monoclinic PdTiMoS6 in Cm, two-dimensional (2D) nanosheet, 2 layers | PBE (remark: doubtful) | E_vac − E_F 5.65 eV
orthorhombic ordered W0.5Mo0.5Si2 (100) in Cmmm, 9.1 Å film | PBEsol | E_vac − E_F 4.36 eV
ordered HfSe0.5S0.5Te, two-dimensional (2D) nanosheet | AM05 | E_vac − E_F 4.71 eV
Ti2Si3Ge in C2, (100) surface, 8.5 Å film | PBE | E_vac − E_F 4.21 eV
tetragonal Mo5As4 (110) in I4/m, 20.3 Å film | PBEsol | E_vac − E_F 4.21 eV
PtCoO2 in R-3m, (11-20) surface, 7.0 Å film | PBEsol | E_vac − E_F 4.58 eV
Ti2SnS3Se3, sheet | PBE (remark: doubtful) | E_vac − E_F 5.58 eV
orthorhombic CoNiAl2 (110) in Pmm2, 6.5 Å film | PBE | E_vac − E_F 4.55 eV
tetragonal RuCuAl4 (100) in P4/nmm, 10.3 Å film | r²SCAN+SOC | E_vac − E_F 4.41 eV
orthorhombic NiSi (100) in Pmmn, 10.4 Å film | vdW-DF-C09 | E_vac − E_F 4.59 eV; vs observed: NiSi (Pnma): work function 4.84 eV (approximate value)
orthorhombic WSnTe4 (110) in Imma, 5.6 Å film | r2SCAN (remark: doubtful) | E_vac − E_F 4.97 eV
rock-salt TiC in Fm-3m, (001) surface, 10.7 Å film | r2SCAN | E_vac − E_F 4.63 eV; vs observed: work function 3.8 eV ((001) face, experiment quoted from Oshima et al.)
monoclinic Sc2AlN3 (010) in C2/c, 4.6 Å film | vdW-DF-cx | E_vac − E_F 3.40 eV
tetragonal Hf2Ta3C5 (110) in I4/mmm, 9.1 Å film | PBE | E_vac − E_F 3.53 eV
orthorhombic Ta2NiS5 in Cmcm, two-dimensional (2D) nanosheet, 1 layer | rev-vdW-DF2 | E_vac − E_F 5.65 eV
orthorhombic ZrNbZn2 (010) in Amm2, 7.9 Å film | optB88-vdW | E_vac − E_F 3.18 eV